First-principles data

| formula | space group | experiment | theory | result |
|---|---|---|---|---|
| Ti4VCN4 | R3m | - | PET-OMat-S (machine-learned potential) | formation energy from the elements -1.49 eV per atom |
| cubic BaTiO$_{3}$ | Pm-3m, no. 221 | volume 13.14 Å³/atom (298 K, diffraction) | optB88-vdW | atomic volume 13.0 Å3/atom |
| TaSn | P-3m1 | - | DFT-PBE | atomic volume 24.8 Å3/atom |
| 4H-ZnS | - | band gap 3.85 eV (4H) | LAK | computed E$_{g}$^dir 3.335 eV |